Computed values

Measurements on ZnSiO3 (phase not stated) find a formation enthalpy of -1232 kJ/mol (298 K). PBEsol predicts that ZnSiO3 (Cm) has a formation energy of -2.08 eV/atom. PBEsol gives NaTlSb₂Se₄ (C2/m, #12) (remark: without LO-TO splitting) a highest zone-center phonon of 177 cm-1. LDA gives SnTiTe₄ (P3̄m1, #164) (under 1.5 GPa pressure) a volume of 26.3 Å³/atom. Measurements on unstrained SiO2 (P42/mnm) find an optical gap of 8.75 eV (single crystal, 290 K, optical absorption threshold). revPBE gives SiO₂ (I4₁/amd, #141) (under biaxial strain of +4.5% in the (100) plane, other dimensions fixed) a calculated smallest direct gap of 4.907 eV. LDA gives Co6HfZr2Si6 (C2/m) (-0.75% uniaxial strain along [100]) a volume of 12.8 Å³/atom. PBEsol gives CsAuBr₂Cl (Cm, #8) (under 1 GPa pressure) a volume of 30.3 Å³/atom. r2SCAN+rVV10 predicts that TiSnS4 (P2/m) (on the lattice of HfSnS4) has a mean distance to the nearest neighbour of 2.495 Å and a mean distance from the Ti site to its 6 nearest neighbours of 2.480 Å. PET-MAD-S 1.6 (machine-learned potential) gives VTaC2 (P-6) a lowest optical phonon at the zone centre (negative if imaginary) of 134.0 cm⁻¹. GW (G₀W₀@PBEsol) predicts that Ga₂PI (R3m, #160) has a calculated band gap of 0.87 eV. PBEsol predicts that K₂TaCl₆ (Fm3̄m, #225) (+1% uniaxial strain parallel to [110]) has a density of states within about 0.2 eV of the Fermi level of 0.781 states/eV per atom, an energy relative to the unstrained cell of 0.001 meV/atom and a uniaxial stress, positive in tension of 0.217 GPa. Experimentally, CrSb2 (Pnnm) has a volume of 22.59 Å³/atom (diffraction). PBE predicts that CuAl2-type CrSb₂ (nonmagnetic calculation) has a volume of 19.5 Å³/atom. In experiments on KMnF3 (Pm-3m), the Debye temperature is 418 K (295 K, from elastic constants). PBEsol predicts that cubic KMnF₃ has an elastic Debye temperature of 390.4 K.